TASK gives As2 In3 K1 Te2 (space group P-4m2, tetragonal) a computed smallest direct gap of 1.219 eV.
vdW-DF-cx gives As1 Br1 Sr2 (space group R-3m, rhombohedral) ((0001) in-plane biaxial strain of +3.6%) a computed smallest direct gap of 1.387 eV.
HSEsol predicts that H1 In1 Rb1 Sb1 (space group P3m1, trigonal) (at the lattice parameters of RbGaSbH) has a computed smallest direct gap of 1.806 eV.
HISS+SOC gives Hg4 Mg1 S1 Te4 (space group I-4m2, tetragonal) (under an applied pressure of 3 GPa) a computed smallest direct gap of 0.750 eV.
RS-DDH gives Be3 Mg1 Se1 Te3 (space group R3m, rhombohedral) (-2.4% uniaxial deformation along [0001]) a computed smallest direct gap of 2.720 eV.
rMGGAC predicts that F4 La2 S2 Sr1 (space group I4/mmm, tetragonal) ((001) in-plane biaxial strain of -0.5%) has a computed smallest direct gap of 2.408 eV.
In the lab, AgNbO3 (Pbcm) shows an optical gap of 2.8 eV (roughly, at an unstated temperature, by optical absorption, on a polycrystal). DFT (r2SCAN) predicts that AgNbO3 (space group R-3c) has a computed smallest direct gap of 1.679 eV.
PBE0 gives S (space group Cmcm, orthorhombic) a computed smallest direct gap of 2.371 eV.